Simulation summary

We ran PBE+D3(BJ) on GeSSe [P3m1, trigonal] and found that its volume per atom is 20.7 Å^3/atom.
We ran SevenNet-0 (machine-learned potential) on ordered Hf0.5Ti0.5Si [P21/m, monoclinic] and found that its volume per atom is 16.2 Å^3/atom.
We ran r2SCAN+D3(BJ) on NbWS4 [Pmma, orthorhombic] and found that its volume per atom is 18.7 Å^3/atom.
When Si7Ge [P-43m] is calculated with PET-OMat-S (machine-learned potential), the volume per atom is 20.8 Å^3/atom.
We ran PBEsol on ordered Al0.5In0.5 [P4/mmm, tetragonal] and found that its volume per atom is 21.2 Å^3/atom.
We ran r2SCAN on Zn3Cd2HgS6 [P1, triclinic] and found that its volume per atom is 22.4 Å^3/atom.
We ran PBE on platinum ditelluride (PtTe2) [C2/m, monoclinic] and found that its volume per atom is 25.9 Å^3/atom. In experiments on PtTe2 (P-3m1), the volume is 24.43 Å³/atom (diffraction).
We ran PBEsol on TiHf2NbSi4 [Pmmm] and found that its volume per atom is 15.9 Å^3/atom.